[DFT-PBE] monoclinic ordered In₀.₅Ga₀.₅N (Cm, No. 8), +1.6% [100] uniaxial strain: calculated Eg = 0.27 eV; vs expt.: In0.5Ga0.5N (alloy, wurtzite, P63mc): band gap 1.75 eV (film, 295 K, optical absorption)
[DFT-PBEsol] monoclinic ordered Zr₀.₅Ti₀.₅N (C2/m, No. 12): average volume per atom = 10.7 Å³/atom